Formula & Space group & Case & Theory & Remark & Volume per atom [Å³/atom] & expt. \\
\hline
lithium niobate (LiNbO3) & C2/m & -1.6% uniaxial strain parallel to [010] & PET-OMat-S (machine-learned potential) & - & 12.8 & unstrained LiNbO3 (R3c): volume = 10.55 Å³/atom (diffraction) \\
Cd3BN3 & P4/mmm & +1% uniaxial strain parallel to [100] & PBEsol & - & 13.2 & - \\
Sr2ZrTiO6 & P4/mmm & at 10 gigapascals & PET-OMat-S (machine-learned potential) & - & 12.7 & - \\
Sr2MnMoO6 & Fm-3m & at 4.5 gigapascals & PBE & doubtful & 11.7 & Sr2MnMoO6 (P21/c) at ambient pressure: volume = 12.81 Å³/atom (diffraction) \\
GdLa3AsP7 & Cc & - & PBE+U & - & 22.8 & - \\
Au2AsPO8 & C2 & - & PBE & - & 16.0 & - \\
TaSiCSn & Pmm2 & - & PBE & - & 17.1 & - \\
lithium niobite (LiNbO2) & P6_3/mmc & (11-20)-plane biaxial strain: +2% & PET-MAD-S 1.6 (machine-learned potential) & - & 9.9 & unstrained LiNbO2 (P63/mmc): volume = 9.66 Å³/atom (diffraction) \\